First-principles data

| Crystal | Symmetry | Functional | Volume [A^3/atom] | lab value |
|---|---|---|---|---|
| LiCaF<sub>3</sub> | Pnma | DFT-PBE | 11.4 | - |
| BCN | P3m1 | DFT-r2SCAN | 5.8 | - |
| ReMn | Fd-3m | DFT-r2SCAN | 14.0 | - |
| CeB<sub>3</sub>C<sub>3</sub> | Pm-3n | DFT-PBE | 8.2 | - |
| HoMgPd | P-62m | DFT-r2SCAN | 21.2 | - |
| La<sub>2</sub>NiO<sub>4</sub> | Cmce | PBE+U | 14.1 | volume 13.44 Å³/atom (diffraction) |
| Li<sub>2</sub>SrAs<sub>2</sub> | I4/mmm | HSEsol | 19.9 | - |
| NaPb<sub>2</sub>IO<sub>6</sub> | P2<sub>1</sub>/c | DFT-r2SCAN | 14.1 | - |
| Tl2BaF8 | C2/m | DFT-r2SCAN | 13.8 | - |
| Nb<sub>4</sub>N<sub>5</sub> | I4/m | DFT-PBE | 11.3 | volume 11.28 Å³/atom (diffraction) |
| RuO<sub>2</sub>F<sub>2</sub> | Fdd2 | DFT-r2SCAN | 11.5 | - |
| SiAs<sub>2</sub> | P-31m | r2SCAN+rVV10 | 22.2 | SiAs2 (Pa-3): volume 18.21 Å³/atom (diffraction) |
| Ba<sub>2</sub>CoF<sub>6</sub> | I4/mmm | DFT-r2SCAN | 15.1 | - |
| Li<sub>3</sub>B<sub>5</sub>O<sub>9</sub> | P2<sub>1</sub>2<sub>1</sub>2<sub>1</sub> | DFT-r2SCAN | 9.0 | - |
| MgH(BH<sub>4</sub>) | P2<sub>1</sub> | DFT-r2SCAN | 9.0 | - |
| Cu<sub>2</sub>GaSe<sub>2</sub>I | P-4m2 | r2SCAN+rVV10 | 23.1 | - |
| ScNi<sub>2</sub>P<sub>2</sub> | I4/mmm | DFT-r2SCAN | 12.9 | - |
| FeOCl-type TiNI | - | r2SCAN+D3 | 20.8 | volume 20.68 Å³/atom (diffraction) |
| TcSi | Pm-3m | r2SCAN+rVV10 | 12.7 | - |
| ilmenite-type NiMnO<sub>3</sub> | - | DFT-r2SCAN | 9.3 | - |
| KCuCrF6 | I-4m2 | DFT-r2SCAN | 13.6 | KCuCrF6 (P21/c): volume 13.50 Å³/atom (diffraction) |
| HfSnO<sub>4</sub> | I4<sub>1</sub>/a | HSE06+D3 | 11.0 | - |
| BaSr<sub>2</sub>BN<sub>3</sub> | P4/mmm | r2SCAN+rVV10 | 18.8 | - |
| YOBr | Pmmn | rev-vdW-DF2 | 23.8 | - |
| cubic Ca<sub>2</sub>Si | - | HSE06+D3 | 29.1 | - |
| RbVBr3 | P63/mmc | DFT-r2SCAN | 30.4 | volume 29.85 Å³/atom (diffraction) |
| Cs<sub>2</sub>Ti<sub>2</sub>BeAs<sub>4</sub> | P4<sub>2</sub>/mcm | r2SCAN+rVV10 | 27.6 | - |
| Cs<sub>2</sub>HfS<sub>3</sub> | C2/m | r2SCANh | 38.0 | - |
| Tb<sub>2</sub>(O<sub>2</sub>)<sub>3</sub> | R-3c | DFT-r2SCAN | 11.7 | - |
| Bi2O(SO4)2 | C2 | DFT-PBE | 17.0 | Bi2O(SO4)2 (P-1): volume 13.49 Å³/atom (diffraction) |
| BaZrN2 | P4/nmm | DFT-PBE | 18.4 | - |
| KCd(CO<sub>3</sub>)F | P-6c2 | DFT-HSE06 | 14.9 | volume 14.43 Å³/atom (293 K, diffraction) |